First-principles data

BaZn2AlSn (100) surface in I4mm, No. 107, 6.9 Å film by DFT (PBEsol) → density of states within about 0.2 eV of the Fermi level 0.471 states/eV per atom
LiBr, (11-20) film, about 8 Å thick, with I for the outermost Br by PBEsol+D3(BJ) → ionization potential 6.79 eV
SrCaNi4Sn2 in P-6m2, No. 187, In_Sn, 1 in 8 by hybrid DFT (HSE06) → substitution energy 0.69 eV
Ir3Si2 in P-3m1, (11-20) surface, 4.0 Å film by hybrid DFT (HSE06) → computed band gap 0.00 eV
Co2PtNi2 in R-3m, No. 166 by PET-OMat-S (machine-learned potential) → energy of formation 0.04 eV per atom
ordered Sn0.2Ge0.8 in Cm, No. 8, In_Sn (site 1 of 2), 1 in 6 by DFT (r2SCAN) → substitution energy 0.26 eV
SrRuGe3 in P63/mmc, No. 194 by hybrid DFT (HSE06) (remark: doubtful) → density of states within about 0.2 eV of the Fermi level 0.159 states/eV per atom
CeIr2Sn2 in P4/nmm, No. 129 by SOGGA → density of states within about 0.2 eV of the Fermi level 1.471 states/eV per atom, spin polarisation near the Fermi level 57.58 %, largest spin moment on one atom 0.608 μB
SrAgO2 in P4/mmm, No. 123, H_i[0], 32-atom cell, from the pure elements by hybrid DFT (HSE06) (remark: doubtful: it includes the strain energy of another functional's geometry) → defect formation energy -0.85 eV
Ga6Al2N7P in P3m1 by rMS-RPBEl (remark: doubtful: it includes the strain energy of another functional's geometry) → energy of formation -0.45 eV per atom
ordered Mg0.25Zn0.75O in I4/mmm, No. 139 by DFT (r2SCAN) → computed widest gap near the Fermi level 1.994 eV, computed gap between filled and empty levels 1.994 eV [experiment: Mg0.25Zn0.75O (alloy, wurtzite, P63mc): band gap 3.8 eV (film, 300 K, optical absorption)]
TaSn2S4Se2 in Cm, No. 8, freestanding sheet, 2 layers by DFT-LDA → computed band gap 0.00 eV
Y2Pt2Pd4B in I4/mmm, No. 139 by DFT-LDA → density of states within about 0.4 eV of the Fermi level 0.362 states/eV per atom
Pd2NiAu3Sn6 (110) surface in C2/m, No. 12, 4.0 Å film by DFT (PBEsol) → work function 4.24 eV
titanium orthosilicate, (010)-cut slab, about 9 Å thick (on the ordered crystal's own axes), with S for the outermost O by DFT (r2SCAN) → electron affinity 5.92 eV
ZrTiVN3 in P3m1, No. 156, S_N (next to 3 Ti and 3 V), 1 in 12 by DFT (r2SCAN) → density of states within about 0.4 eV of the Fermi level 0.436 states/eV per atom
CoPTe in Pbca, No. 61 by SOGGA → volume 16.1 Å³ per atom
MgCdZnSe3 (010) surface in Imm2, No. 44, 6.2 Å film by SCAN+rVV10 → computed smallest direct gap 2.177 eV
Ti5Si (100) surface in Cmmm, No. 65, 5.9 Å film by vdW-DF-cx → work function 3.35 eV
HBiSe2O6 in Cc, No. 9, freestanding sheet, 2 layers by r2SCAN+D3(BJ) → mean electron mass 0.98 electron masses
ZrRhSb in F-43m, No. 216, Pb_Sb, 25% Pb by DFT-LDA (remark: doubtful) → net spin moment of the cell 0.000 μB, largest spin moment on one atom 0.000 μB
Pb2RuBiO6 in P21/c, No. 14 by DFT-LDA (remark: not the ground state; doubtful: it includes the strain energy of another functional's geometry) → energy of formation -1.36 eV per atom
Ca3ZrPd4 in P4/mmm, No. 123 by MACE-MPA-0 (machine-learned potential) → energy of formation -0.68 eV per atom
In8GaSn6 (0001) surface in R-3, No. 148, 12.7 Å film by DFT (r2SCAN) → work function 4.02 eV
Sn3PbO8 in Pm by DFT (PBEsol) → hole mass (harmonic mean over directions) 1.918 m_e, energy of mixing from PbO2 and SnO2 in the Pnma structure 9.841 meV/atom
ScPd5Ag2, (100)-cut slab, about 8 Å thick ({110} on the underlying tetragonal axes), with Cu for the outermost Ag by DFT (PBEsol) → mean distance to the nearest neighbour 2.667 Å, height between the outermost atoms 5.840 Å, distance from a replaced site to the nearest atom of the rest of the film 2.627 Å
FePd2Pt2 in Cm by r2SCAN+rVV10 → computed band gap 0.00 eV
AuSb (11-20) surface in R-3m, No. 166, 4.1 Å film by DFT (r2SCAN) → density of states within about 0.2 eV of the Fermi level 0.283 states/eV per atom
AuCuIn in I4mm, No. 107 by DFT (PBEsol) → volume 16.7 Å³ per atom
In3P2O8 in I-43d, No. 220, S_P, 1 in 8 by DFT (PBEsol) → substitution energy 5.20 eV
Sr4SbTe3 in Pm-3m, No. 221, V_Sr[0] (next to 6 Te), 32-atom cell by hybrid DFT (HSE06) → density of states within about 0.4 eV of the Fermi level 0.743 states/eV per atom
Y6MnSn2 (10-10) surface in P-62m, No. 189, 14.0 Å film by DFT (PBEsol) → computed band gap 0.00 eV